1. Hf3RuN4 (R-3m): GGA-PBE average volume per atom 11.2 Å³/atom
2. MgSnHgO3 (#25), at 12 GPa: r²SCAN average volume per atom 12.5 Å³/atom
3. ZrSe2 (#29): MACE-MPA-0 (machine-learned potential) average volume per atom 23.4 Å³/atom
4. MnCoFe2 (#123): LDA average volume per atom 9.7 Å³/atom
5. Sn3As2 (#224): GGA-PBEsol average volume per atom 30.1 Å³/atom
6. VOCl (#59), +1.5% biaxial strain parallel to (001): r2SCAN+rVV10 average volume per atom 16.6 Å³/atom [observed: unstrained VOCl (Pmmn): volume 16.44 Å³/atom (diffraction)]
7. SrCaRu2O6 (I-42m): SevenNet-0 (machine-learned potential) average volume per atom 12.2 Å³/atom
8. MoWS3Se (#156): GFN1-xTB (tight binding) average volume per atom 17.7 Å³/atom
9. Ti4MnBi2 (I4/mcm): GGA-PBE average volume per atom 20.0 Å³/atom
10. AlLiBr4 (#65): PBE+D3(BJ) average volume per atom 24.5 Å³/atom
11. Cr5Cs3O9 (#157): PBE+U average volume per atom 26.6 Å³/atom
12. Ga2In2SeTe3 (#42), -1.5% biaxial strain parallel to (100): MACE-MPA-0 (machine-learned potential) average volume per atom 29.8 Å³/atom
13. Fe4CdBaO8 (#44): PBE+U average volume per atom 14.5 Å³/atom
14. SnZn2SiO6 (#146): GGA-PBEsol average volume per atom 9.9 Å³/atom
15. TiBi2PbO6 (#146), +1% biaxial strain parallel to (0001): LDA+U average volume per atom 14.6 Å³/atom
16. In3GaN4 (P-43m): PET-OMat-S+D3(BJ) (machine-learned potential) average volume per atom 14.6 Å³/atom
17. Nb2N (P-3m1): PET-OMat-S (machine-learned potential) average volume per atom 14.0 Å³/atom
18. CuLi2N (#156), +4.5% strain applied along the [11-20] axis: PET-MAD-S 1.6 (machine-learned potential) average volume per atom 11.0 Å³/atom
19. PbSi4C5 (#82): PET-MAD-S 1.6 (machine-learned potential) average volume per atom 11.7 Å³/atom
20. TiZr2HfO8 (#35): r²SCAN average volume per atom 12.1 Å³/atom
21. α-Zn3P2 (#137): GGA-PBEsol average volume per atom 17.9 Å³/atom [observed: volume 18.59 Å³/atom (diffraction)]
22. ZrNiLi2O4 (#12): MACE-MPA-0 (machine-learned potential) average volume per atom 10.3 Å³/atom
23. Mo4WAs3P2 (#8): GGA-PBE average volume per atom 15.7 Å³/atom
24. Mo3MnN4 (P2/m): GGA-PBE average volume per atom 9.7 Å³/atom